Computed values

## Ca3MgF8 (Immm), on the lattice of MgCd3F8
DFT (PBEsol) results
static k value: 6.8

## TaSc2LiO6 (R3)
optPBE-vdW results
computed bandgap energy: 4.12 eV

## W4Se3STe4 (Cm)
PET-OMAD-S+D3(BJ) (machine-learned potential) results
formation energy: -0.34 eV/atom

## SnGe2O6 (P-31m)
DFT (LDA) results
B0: 215 GPa

## Al5WTi2 (Pmm2)
MACE-MPA-0 (machine-learned potential) results
volume per atom: 15.6 Å³/atom

## Zn4S3Te (I-42m)
DFT (r2SCAN) results
direction-averaged optical dielectric constant: 6.096
isotropically averaged refractive index n(λ → ∞): 2.469
Δn (ne − no): 0.010

## AuYBa2O6 (Fm-3m)
DFT (PBEsol) results
computed bandgap energy: 1.81 eV

## La6As3P (Cm), uniaxial strain ∥ [100]: +1%
DFT (r2SCAN) results
a: 22.44 Å
cell parameter along the b axis: 4.303 Å
c-axis lattice parameter: 7.445 Å
mass density: 5.350 g/cm^3
average nearest-neighbor distance ⟨dNN⟩: 2.976 Å
shortest P–neighbor distance in the first coordination shell: 2.924 Å

## Ga3In2SbAs4 (R3m)
DFT (PBEsol) results
lowest Γ-point phonon frequency excluding acoustic modes (imaginary reported as negative): 28.55 cm^-1

## Pb2Ir4Cu3 (P-3m1)
MACE-MPA-0 (machine-learned potential) results
volume per atom: 15.7 Å³/atom

## GaB3As3Sb (P3m1)
optB88-vdW results
remark: without LO-TO splitting
ω_max(Γ): 631 cm^-1

## Zn2NiCuSr (Cmcm)
DFT (PBEsol) results
Debye temperature from elastic constants: 248.7 K

## Ni2Pt7 (P-31m)
HSEsol results
volume per atom: 14.2 Å³/atom

## Ti2Cd (I4/mmm)
DFT (r2SCAN) results
volume per atom: 18.2 Å³/atom
measured: volume 18.36 Å³/atom (diffraction)

## rutile MoO2 (P42/mnm)
PBEsol+SOC results
density of states within about 0.2 eV of the Fermi energy: 0.560 states/eV per atom
highest spin moment of any atom: 1.629 Bohr magnetons
maximum absolute site-resolved orbital moment m_orb: 0.064 Bohr magnetons

## TaRh2Cu (P4/mmm)
DFT (LDA) results
formation energy: -0.46 eV/atom

## PtAgRuTi (Pmmm)
PBEsol+DMFT results
largest local d moment surviving at long times in the paramagnet: 0.255 Bohr magnetons
maximum short-time (τ = 0) d-shell moment: 1.574 Bohr magnetons
quasiparticle mass enhancement: 1.207

## Ti3ZrHf2N6 (C2/m), uniaxial strain ∥ [100]: -0.8%
hybrid DFT (HSE06) results
density of states within about 0.4 eV of the Fermi energy: 0.314 states/eV per atom
elastic strain energy: 0.756 meV atom⁻¹
uniaxial stress (tension positive): -3.252 GPa

## Y2AsN (P4/mmm), pressure: 10 GPa
r2SCAN+rVV10 results
volume per atom: 18.3 Å³/atom

## GaInCu2Te4 (I-4), pressure: 8 GPa
PBEsol+U results
volume per atom: 25.1 Å³/atom

## RbK4AuSb2 (R-3m)
PBEsol+D3 results
electron effective mass m*: 0.20 m₀

## In3CuSb2Te2 (P-4m2), uniaxial strain ∥ [100]: -2%
hybrid DFT (HSE06) results
computed bandgap energy: 0.49 eV

## SrHOBr (P6_3mc)
DD-PBE0 results
computed direct band gap: 7.251 eV

## Bi2AuGa (R3m), pressure: 3 GPa
DFT (PBEsol) results
lowest Γ-point phonon frequency excluding acoustic modes (imaginary reported as negative): 18.77 cm^-1